Simulation summary

1. CaMn₂O₃ (#65): r2SCAN meta-GGA volume 12.4 Å³ per atom
2. Nb₄Au (#69), uniaxially strained by -2.4% along [001]: PET-OMAD-S (machine-learned potential) volume 17.3 Å³ per atom
3. RbRuS₂ (#15), under an applied pressure of 6 GPa: PET-OMat-S (machine-learned potential) volume 22.7 Å³ per atom
4. A15 Cr₃Ge, uniaxially strained by +1% along [111]: r2SCAN meta-GGA volume 11.7 Å³ per atom
5. Ti₃MoAl₂ (#123), under an applied pressure of 4 GPa: PET-MAD-S 1.6 (machine-learned potential) volume 15.6 Å³ per atom
6. MgGa₂O₄ (#64): vdW-DF2 volume 12.0 Å³ per atom
7. Ti₅Co₄Pt (#123): r2SCAN meta-GGA volume 13.8 Å³ per atom
8. In₄B₃P₇ (#44): DFT (PBEsol) volume 18.4 Å³ per atom
9. LiErS₂ (#166): DFT (PBEsol) volume 19.2 Å³ per atom
10. C₁₈H₁₆Cl₂N₄Pd (#2), under an applied pressure of 2 GPa: rVV10 volume 9.3 Å³ per atom [measured: C18H16Cl2N4Pd (P-1) at ambient pressure: volume = 10.46 Å³/atom (100 K, diffraction)]
11. In5BP6 (C2/m): PET-OMAD-S (machine-learned potential) volume 19.2 Å³ per atom
12. Ca₃CdNb₂O₉ (#164): DFT (PBEsol) volume 13.7 Å³ per atom
13. Be₃Zn₃Se₄Te₂ (#156): PET-OMAD-S (machine-learned potential) volume 21.4 Å³ per atom
14. ZnTiO₃ (#62): PET-OMat-S (machine-learned potential) volume 10.3 Å³ per atom
15. NbSn₃S₂Se₆ (#10): rev-vdW-DF2 volume 24.8 Å³ per atom
16. W₂B (#140), under an applied pressure of 3 GPa: PET-OMat-S (machine-learned potential) volume 12.3 Å³ per atom [measured: W2B (I4/mcm) at ambient pressure: volume = 12.26 Å³/atom (diffraction)]
17. Mn₅Mo₂ (#139): HSE03 (remark: doubtful) volume 16.9 Å³ per atom
18. Cu₇Pb (#225): PET-OMAD-S (machine-learned potential) volume 13.1 Å³ per atom
19. Sc₄GeTe₃ (#221), biaxially strained by +2% in the (001) plane: r2SCAN meta-GGA volume 25.2 Å³ per atom
20. TaWN₂ (#164): r2SCAN meta-GGA volume 10.4 Å³ per atom
21. Ti6NiBi2 (P-62m): BEEF-vdW volume 18.6 Å³ per atom
22. SiSn (Fm-3m): r2SCAN meta-GGA volume 22.2 Å³ per atom
23. GeSi5 (P2/c), +1% biaxial strain in the (001) plane: MS2 volume 20.7 Å³ per atom
24. AgCd₂GaO₄ (#39): r2SCAN meta-GGA volume 15.0 Å³ per atom
25. InSiP (#160): DFT (PBEsol) volume 23.4 Å³ per atom
26. Mg₂InSbO₆ (#146), uniaxially strained by +2% along [0001]: PET-OMAD-S (machine-learned potential) volume 11.4 Å³ per atom
27. Sc5BiSe4 (Immm), -1% biaxial strain in the (001) plane: DFT (PBEsol) volume 20.7 Å³ per atom
28. Pb₄Sn₃S₇ (#44): HSE12 volume 25.7 Å³ per atom
29. ZrMoGe₄ (#22): DFT (PBEsol) volume 16.3 Å³ per atom
30. MgIn2Se4 (P-42m): r2SCAN meta-GGA volume 28.7 Å³ per atom
31. ordered Sc₀.₂Al₀.₄Ga₀.₄N (#5): MACE-MPA-0 (machine-learned potential) volume 11.8 Å³ per atom
32. PbCd₂ZnSe₄ (#8), biaxially strained by +1.6% in the (010) plane: DFT (PBEsol) volume 28.6 Å³ per atom